Simulation summary

AsS2 (P21); DFT-HSE06; calculated widest gap near the Fermi level: 2.061 eV; calculated gap between filled and empty levels: 2.061 eV
BiGaO3 (Pnma), neutral Ga-on-Bi antisite, 40-atom cell; r2SCAN+SOC; calculated widest gap near the Fermi level: 2.504 eV; calculated gap between filled and empty levels: 2.504 eV
orthorhombic In8Au7AgHf8 (Fmm2), pair in the close arrangement; PBE0; calculated widest gap near the Fermi level: 1.144 eV; calculated gap between filled and empty levels: 1.144 eV
Mg2Cd4SSe5 (Pm), Te substituting for Se (site 1 of 5), 1 in 10; DFT-HSE06; calculated widest gap near the Fermi level: 2.065 eV; calculated gap between filled and empty levels: 2.065 eV
triclinic SnAg2SrS3Se (P1); DFT-HSE06; calculated widest gap near the Fermi level: 1.010 eV; calculated gap between filled and empty levels: 1.010 eV
triclinic AlGa2B3As6 (P1); DFT-HSE06; calculated widest gap near the Fermi level: 1.069 eV; calculated gap between filled and empty levels: 1.069 eV
monoclinic ordered SiS0.5Se1.5 (Cm); DFT (LDA); calculated widest gap near the Fermi level: 1.952 eV; calculated gap between filled and empty levels: 1.952 eV
Ge11Si (Pm), neutral Si vacancy, 48-atom cell; DFT-HSE06; calculated widest gap near the Fermi level: 0.248 eV; calculated gap between filled and empty levels: 0.000 eV
cotunnite HfO2 (Pnma), Ca substituting for Hf, 1 in 16; vdW-DF-cx (remark: doubtful: the moment doesn't fit the electron count, so bands are partly filled on this k-mesh); calculated widest gap near the Fermi level: 3.409 eV; calculated gap between filled and empty levels: 0.000 eV [measured: HfO2 (phase not stated): band gap 6.0 eV (gate oxide)]
monoclinic ordered Sc0.375In0.375Ga0.25N (Pm), tin-on-indium substitution (SnIn) (site 3 of 3), 1/6 substitution; r2SCAN+SOC; calculated widest gap near the Fermi level: 1.478 eV; calculated gap between filled and empty levels: 0.000 eV
tetragonal Al2InYN4 (I-4); HSEsol; calculated widest gap near the Fermi level: 2.975 eV; calculated gap between filled and empty levels: 2.975 eV
rhombohedral AuCs5As2 (R-3m), cadmium-on-gold substitution (CdAu), 1/4 substitution; r2SCAN+rVV10; calculated widest gap near the Fermi level: 0.888 eV; calculated gap between filled and empty levels: 0.000 eV
rhombohedral La2OSeF2 (R-3m); DFT-HSE06; calculated widest gap near the Fermi level: 3.790 eV; calculated gap between filled and empty levels: 3.790 eV
Rb3LuP2O8 (P-3m1), neutral Rb vacancy (7-fold site), 42-atom cell; DFT-HSE06 (remark: doubtful: the run may have ended in a false, metastable or unconverged electronic or spin state); calculated widest gap near the Fermi level: 6.353 eV; calculated gap between filled and empty levels: 0.000 eV; largest spin moment on one atom: 0.088 μB
monoclinic AlSc4YN6 (P2/m), lead-on-yttrium substitution (PbY), 1/4 substitution; DFT-r2SCAN; calculated widest gap near the Fermi level: 0.805 eV; calculated gap between filled and empty levels: 0.000 eV
hexagonal NaICl2 (P6_3/mmc), selenium-on-iodine substitution (SeI), 1/8 substitution; vdW-DF2; calculated widest gap near the Fermi level: 0.294 eV; calculated gap between filled and empty levels: 0.000 eV
monoclinic Cd5PbS2Se4 (Cm), neutral sulfur vacancy (VS) (3-fold site), 36 atoms/cell; GW (G0W0@r2SCAN); calculated widest gap near the Fermi level: 1.726 eV; calculated gap between filled and empty levels: 1.726 eV
monoclinic Sn3O4 (P2_1/c), lithium-on-tin substitution (LiSn) (3-fold site), 8.33% Li doping; rev-vdW-DF2; calculated widest gap near the Fermi level: 1.480 eV; calculated gap between filled and empty levels: 0.000 eV [measured: Sn3O4 (P21/c): band gap 2.46 eV (powder, nanostructure, UV-vis diffuse reflectance)]
Li3Tl2Br5 (C2/m); DFT-PBEsol; calculated widest gap near the Fermi level: 2.963 eV; calculated gap between filled and empty levels: 2.963 eV
K3NaAu2Bi2 (Pm), In substituting for Au, 1 in 8; DFT-HSE06 (remark: doubtful); calculated widest gap near the Fermi level: 0.316 eV
orthorhombic GeS2 (Fdd2), magnesium-on-germanium substitution (MgGe) (site 1 of 2), 1/12 substitution; DD-RSH-CAM (remark: doubtful); calculated widest gap near the Fermi level: 2.149 eV [measured: undoped GeS2 (phase not stated): band gap 3.4 eV]
monoclinic Mg2C3 (C2/m); DFT-HSE06; calculated widest gap near the Fermi level: 2.357 eV; calculated gap between filled and empty levels: 2.357 eV
ilmenite-type ZnSiO3, lead-on-zinc substitution (PbZn), 1/14 substitution; r2SCAN+rVV10; calculated widest gap near the Fermi level: 2.972 eV; calculated gap between filled and empty levels: 2.972 eV
ZnIn2VO6 (P1); r2SCANh; calculated widest gap near the Fermi level: 2.131 eV; calculated gap between filled and empty levels: 2.131 eV; largest spin moment on one atom: 0.996 μB